monoclinic TaLaBa2O6 in #12, biaxial ε_∥ = -3%, (001) plane by DFT-LDA → theoretical VBM–CBM gap 3.4 eV
hexagonal AgNaS in #194 by r2SCAN0 → theoretical VBM–CBM gap 1.9 eV
AgBS2 in I-42d by DFT-LDA → theoretical VBM–CBM gap 1.7 eV
trigonal Al5InAs4P2 in #156 by mTASK → theoretical VBM–CBM gap 2.7 eV
rhombohedral AlInP2 in #160 by RS-DDH → theoretical VBM–CBM gap 2.0 eV; vs measured: In0.5Al0.5P (zincblende random alloy, F-43m): smallest direct gap = 2.6 eV (film, low-temperature optical absorption)
CaSnO3 in R-3, +2% biaxial strain in the (0001) plane, other dimensions held by rMGGAC (remark: doubtful: the run may have ended in a false, metastable or unconverged electronic or spin state) → theoretical VBM–CBM gap 3.9 eV; vs measured: unstrained CaSnO3 (R-3): band gap = 4.4 eV (powder, optical absorption)
tetragonal ZrHfN2O in #107 by GGA-PBEsol → theoretical VBM–CBM gap 1.7 eV
rhombohedral LaF2Cl in #166 by r2SCAN+D3(BJ) → theoretical VBM–CBM gap 5.1 eV
trigonal Pd2YAs2 in #164 by HSE → theoretical VBM–CBM gap 0.0 eV
orthorhombic PbSn4S2Se3 in #44, under 3 GPa pressure by r²SCAN → theoretical VBM–CBM gap 0.0 eV
monoclinic Zn2CdS3 in #9, under 8 GPa pressure by HSE → theoretical VBM–CBM gap 3.1 eV
Sn3Se2Te in P21/m by optB86b-vdW → theoretical VBM–CBM gap 0.0 eV
alpha-zinc pyrovanadate in #15, -1% strain applied along the [001] axis by r2SCAN0 → theoretical VBM–CBM gap 5.3 eV
L12 TiPt3 in Pm-3m, at 8 GPa by HISS+SOC → theoretical VBM–CBM gap 0.0 eV
monoclinic Ag5Pd in #10 by rVV10 → theoretical VBM–CBM gap 0.0 eV
orthorhombic InHf2B2 in #65 by HSE → theoretical VBM–CBM gap 0.0 eV
triclinic Cd2Mg2Se3S in #1 by HSE → theoretical VBM–CBM gap 2.2 eV
trigonal ZrLaPO6 in #149 by r²SCAN → theoretical VBM–CBM gap 3.5 eV
orthorhombic AlGa5N6 in #65, biaxial ε_∥ = +1%, (001) plane by r2SCAN+D4 → theoretical VBM–CBM gap 1.2 eV
Sn5MgS4Te2 in P3m1 by HSE → theoretical VBM–CBM gap 0.3 eV
EuGe2-type barium disilicide, +1.5% (0001) biaxial strain, out-of-plane dimension fixed by PBEsol+D3 → theoretical VBM–CBM gap 0.0 eV; vs measured: unstrained BaSi2 (phase not stated): band gap = 1.3 eV (indirect, approximate)
orthorhombic TiTaHf2N2 in #38, using the Hf2ZrTiN2 cell parameters by OFR2 → theoretical VBM–CBM gap 0.0 eV
tetragonal Cu2NiNb in #99 by HISS → theoretical VBM–CBM gap 0.0 eV
rock-salt YN in Fm-3m, +1.5% uniaxial strain along [001] by HISS → theoretical VBM–CBM gap 1.6 eV; vs measured: unstrained YN (Fm-3m): band gap = 1.5 eV